Compound; Symmetry; System; Functional; Remark; Result; lab value
otherwise adsorbate-free InAs(110) surface; -; "reaction Ga(CH3)2* → GaCH3* + CH3* (decomposition of an adsorbed fragment; the group's CH3 moves to a surface In atom that is bonded to its site, and its Ga atom bonds to a surface As atom that is two bonds from its site) at two bonded surface atoms (In-CH3 and As-Ga(CH3)2), A = 1.57 nm² per surface cell"; r²SCAN+rVV10; -; "ΔZPE‡ -0.02 eV; ΔE_ZPE of the reaction 0.00 eV"; -
P-for-Si substitution near the Si4O5N2/Si(001) interface; -; a-Si4O5N2 side, 1.6 Å from interface 2, local coordination 1 N + 3 O; r2SCAN meta-GGA; "one site in one model; one charge is only metastable; includes a wider rearrangement of the stack; the same calculation in HSE06 missed its lab check"; "ε(+1/0) − E_VBM, Si 1.08 eV; ε(+1/-1) − E_VBM, Si 1.08 eV; ε(0/-1) − E_VBM, Si 1.08 eV"; -
Si vacancy with N in place of C beside it near the interface of nitrided SiO2 on the polar faces of 4H-SiC; -; 3.2 Å inside 4H-SiC at interface 1 with nitrided SiO2 (Si face, (0001)); HSE06 hybrid DFT; one site in one model; total spin moment in charge state +1 0.00 μ_B; -
surface reaction TiI4(ads) + SiI3(ads) → TiI3(ads) + SiI4(ads) on Si/Ti-terminated Ti5Si3(0001); -; -; RPBE//rev-vdW-DF2; "the program warned about an electronic state; the barrier may be far too high, as the path may not begin at the reactant's lowest pose"; Ea relative to separately adsorbed reactants 3.10 eV; -
m-ZrO2; -; Ga(Zr) center, N↑ − N↓ equivalent to 3 μB at q = +2 and 2 μB at q = +1; HSE06 hybrid DFT; "the same atoms are lower as another defect; the host also self-traps holes; from an extrapolated curve; such barriers missed their lab check, and real ones can be far lower"; Marcus-theory energy barrier to hole capture, initial charge +1 0.14 eV; -
hydroxylated monoclinic HfO2(-111) with terminal and bridging OH densities of 2.3 and 2.3 nm⁻² respectively; -; "band of the skeletal bend at W bonded to five F and two O (mixed with the skeletal bend at Hf bonded to F and six O; one mode per cell) at the reacting site after the step O-H* + WF6 → O-WF5* + HF, in-plane cell area of 1.3 nm²"; GGA-PBEsol; "such values missed their lab check in r2SCAN+rVV10; other bonds also changed, which the equation doesn't show; the product may have lower forms; less sure, as it couples to atoms that were held"; harmonic wavenumber 312 cm-1; -
IrSi; Pnma; (001) surface, MnP-type structure, axes b < a < c, 18.8 Å slab, relaxed in the 1×1 cell, cut between atomic planes 0.79 Å apart, with Si outermost on both sides; r2SCAN meta-GGA; r2SCAN probably overstates the clean faces' magnetism; electron work function 4.9 eV; IrSi (Pnma): work function 5.08 eV (photoemission in UHV)
(101)-oriented alpha-cristobalite SiO2 with 4.9 Q3 Si-OH surface sites per nm²; -; "band of the Si-O stretch of O bonded to Hf and Si (mixed with the Hf-O stretch of O bonded to Hf and Si; one mode per cell) at the reacting site after the step O-H* + HfCl4 → O-HfCl3* + HCl, in-plane cell area of 1.6 nm²"; GGA-PBEsol; "not checked against measurements; the product may have lower forms; rough, from few k-points"; infrared intensity per cell, sum of the two in-plane polarizations 240 km/mol; -
β-Si3N4(0001) (NH2: 6.0 nm⁻², NH: 6.0 nm⁻²); -; "band of the wag of NH2 bonded to two Si (one mode per cell) at the reacting site after the step N-MoCl4* + NH3 → N-MoCl3(NH2)* + HCl (earlier: MoCl5 binds at N-H and loses Cl as HCl; one surface proton had also moved), in-plane cell area of 1.5 nm²"; rev-vdW-DF2; "not checked against measurements; the product may have lower forms"; infrared intensity per cell for polarization perpendicular to the surface 7.5 km/mol; -
amorphous In-Ga-Zn oxide (In:Ga:Zn = 3:2:1); -; "O atom (bonded to 3 In and 1 Zn; 3.76 Å from the defect) at interstitial H (charge -1; as a hydroxyl; nearest metals In at 2.4 Å, Zn at 2.4 Å, In at 2.5 Å, Ga at 2.6 Å and In at 3.1 Å)"; LAK on r²SCAN geometries; "such values missed their lab check; a learned potential made the glass; metals trap two of the electrons, and in HSE06 such forms are almost never as stable as charge +1"; NQCC C_Q for ¹⁷O -3.31 MHz; -
gas-phase formation of TaH2Br3 and BH2Br from TaHBr4 and BH3 via ligand exchange; -; -; ωB97X-D3(BJ); -; "distance between the Ta and Br atoms of the reacting bond in the first reactant 2.41 Å; BO_Mayer(Ta–Br) of the reacting bond in reactant 1 1.21; Hirshfeld atomic charge on tantalum in reactant 1 0.47 e; separation between the B and H atoms of the second reactant's reacting bond 1.20 Å; B-H Mayer BO (reacting bond, reactant 2) 0.98; Hirshfeld atomic charge q(B) in the second reactant 0.18 e"; -
amorphous In-Ga-Zn oxide (In:Ga:Zn = 2:1:3); -; O atom (bonded to 2 Ga and 1 Zn at 1.82 to 1.97 Å), defect-free, quenched sample 6; HSE06 on r²SCAN geometries; "such values missed their lab check; a learned potential made the glass"; NQCC C_Q for ¹⁷O 5.55 MHz; -
am-Ga2O3; -; O atom (bonded to 3 Ga at 1.83 to 2.01 Å) (the higher in coupling of 2 such), defect-free quenched configuration #8; HSE06 on r²SCAN geometries; "such values missed their lab check; a learned potential made the glass"; NQCC C_Q for ¹⁷O 5.22 MHz; -
Cu; Fm-3m; ordered substitutional alloy with Si occupying 1/16 of the Cu sites, charge-neutral Cu15Si supercell (Im-3m); r2SCAN meta-GGA; -; average lattice parameter a referred to the host unit cell 3.577 Å; -
zinc blende BP; F-43m; La(B) center, 300 K, 1E20 defects/cm3, defect charge +1 e, 1 unpaired e⁻, La relaxed away from the ideal site, RTA solution without free-carrier scattering; HSE06 (partly with r²SCAN force constants) + T-matrix and Boltzmann transport; "the same calculation in r2SCAN missed its lab check on dopants that give free carriers; leaves out scattering by the defect's spin or reorientation; rough, as its electronic state depends on the k-points"; "frequency up to which the spectral thermal conductivity integrates to 50% of κ_lat 6.6 THz; mean free path below which phonons carry 50% of the heat 56 nm"; -
amorphous Ga-Zn oxide (Ga:Zn = 1:1); -; O atom (bonded to 2 Ga and 1 Zn at 1.84 to 1.93 Å), defect-free, quenched sample 7; r2SCAN meta-GGA; "such values missed their lab check; a learned potential made the glass"; "NQCC C_Q for ¹⁷O 4.48 MHz; EFG tensor asymmetry 0.11"; -
Ir(acac)3(ads) → Ir(CH3C(O)CC(CH3)O)(acac)2(ads) + H(ads) on CH3-precovered Ir(211) (5.5 CH3/nm²); -; 1.82 nm² cell, acac: acetylacetonate; harmonic transition-state theory on RPBE//rev-vdW-DF2; "may be too fast, as any rise to the separated fragments isn't counted; the reactant is unbound in this method, so this means little"; "log10 of the forward rate constant in s⁻¹ at 200 °C 5.3; log10 of the forward rate constant in s⁻¹ at 300 °C 6.7; log10 of the forward rate constant in s⁻¹ at 400 °C 7.7"; -
amorphous multicomponent oxide with In, Ga and Zn cations in a mole ratio of 5:1:6; -; "O atom (bonded to 4 Zn; 2.78 Å from the defect) at an O vacancy holding two H (charge 0; as two H on metals; the missing O was bonded to 1 In and 2 Zn; nearest metals Zn at 1.9 Å, In at 2.1 Å, Zn at 2.1 Å, Zn at 2.8 Å and Zn at 3.0 Å)"; LAK on r²SCAN geometries; "such values missed their lab check; a learned potential made the glass; includes a lasting rearrangement of the glass"; NQCC C_Q for ¹⁷O -1.99 MHz; -
clean AlN(10-10) surface; -; ordered monolayer of the phosphonic acid C11H26NO3P (R-PO(OH)2 → RPO3H* + H*, R = 11-aminoundecyl, H* on a surface anion), Γ = 3.24 molecules nm⁻², 1/cell; rev-vdW-DF2; "this kind of calculation missed its lab check; such tilts were far too large; protons moved, so the layer isn't quite the equation's product"; polar angle of the tail axis measured from the substrate normal 55 °; -
the aqueous conversion of [Ce(C6H8N3O2)(H2O)7]²⁺ (tricapped trigonal prismatic, doublet, ligand bound by 1 amine N and 1 carboxyl O, protonated at ring N) to [Ce(C6H8N3O2)(H2O)5]²⁺ (square antiprismatic, doublet, ligand bound by 1 amine N, 1 carboxyl O and 1 ring N, protonated at ring N); -; "balanced by liquid water; ligand, in any protonation state: L-histidinate"; ωB97M-V/SMD//B3LYP-D4 with no outer waters; not checked against measurements; standard free energy change ΔG° at 25 °C -10.0 kJ/mol; -
Mo; Im-3m; cleavage through a sheet of Ir on Mo sites in the (100) plane, 2.52 Ir per nm² or 1 per 4 primitive cells of the plane, neutral cell, cut between atomic planes 1.58 Å apart, with Ir on the relaxed surface after cleaving; r2SCAN meta-GGA; r2SCAN probably overstates the clean faces' magnetism; "QTAIM atomic charge q(Ir) -1.15 e; nearest Ir–Mo separation 2.597 Å; signed perpendicular distance Δz of Ir above the outermost atom of the host -0.08 Å"; -
perovskite SrZrO3 with 1 Ge for Zr in 8 formula units; -; stress-free, space group P-1, pseudocubic axes a ≤ b ≤ c, single domain at 0 K and fixed strain; r²SCAN+rVV10 with PBEsol's Born charges and ε∞; this method missed its lab check; "orientationally averaged static dielectric constant 37.9; static dielectric constant ε0 in the a direction 38.1; static permittivity in the b direction 38.5; static dielectric tensor component εcc 37.1"; -
4H-SiC; -; Be(Si)–H(i), 4H polytype, charge 0, spin 1/2, on the quasi-cubic site of Si, about C1 symmetry, nucleus: H with 1 C at 1.08 Å, part of the defect, 2.45 Å from the atom with the most spin; HSE06 hybrid DFT; -; "¹H A-tensor principal component of least magnitude -0.18 MHz; ¹H A-tensor principal component of second-largest magnitude -2.51 MHz; ¹H principal hyperfine coupling constant (largest in magnitude) 5.09 MHz"; -
an adatom of Zn on free-standing monolayer 2H-WS2; -; -; r²SCAN+rVV10; -; q at EF = E_VBM + Eg/2 0.00 e; -